δ′-niobium nitride / rev-vdW-DF2 / bulk modulus B_0 312 GPa [experiment: NbN (hexagonal epsilon-NbN, P63/mmc): bulk modulus = 373.3 GPa (ceramic, 300 K, ultrasonic interferometry)]
Cd3SSeTe in P3m1 / PBEsol / E_f -0.49 eV atom⁻¹
AlAs3Ga2 in No. 156, (0001) in-plane biaxial strain of +3% / r2SCAN+rVV10 / atomic volume 23.7 Å³ per atom
Ti2CN in R-3m / PBE / atomic volume 9.9 Å³ per atom
PdPtS2Se2, sheet, uniaxial strain ε_xx = +0.5%, x ∥ shortest lattice vector / PBE / lattice parameter along the a axis 5.643 Å / lattice parameter b 5.740 Å / avg. NN distance r_NN 2.305 Å / geometric thickness (center to center of the outermost atoms) 1.385 Å / smallest first-neighbour distance of platinum 2.322 Å / longest center-to-vertex distance in the Pt coordination polyhedron 2.455 Å
FeMgO2 in No. 166 / optB86b-vdW / total magnetic moment per atom 1.00 μB per atom
Co4NiSi10 in No. 139 / SevenNet-l3i5 (machine-learned potential) / atomic volume 12.9 Å³ per atom
NbWS2Se2, sheet, -1% uniaxial strain along a shortest lattice vector / PBEsol / lattice parameter along the a axis 3.262 Å / lattice parameter b 5.731 Å / avg. NN distance r_NN 2.451 Å / geometric thickness (center to center of the outermost atoms) 3.257 Å / smallest first-neighbour distance of tungsten 2.399 Å / longest center-to-vertex distance in the W coordination polyhedron 2.537 Å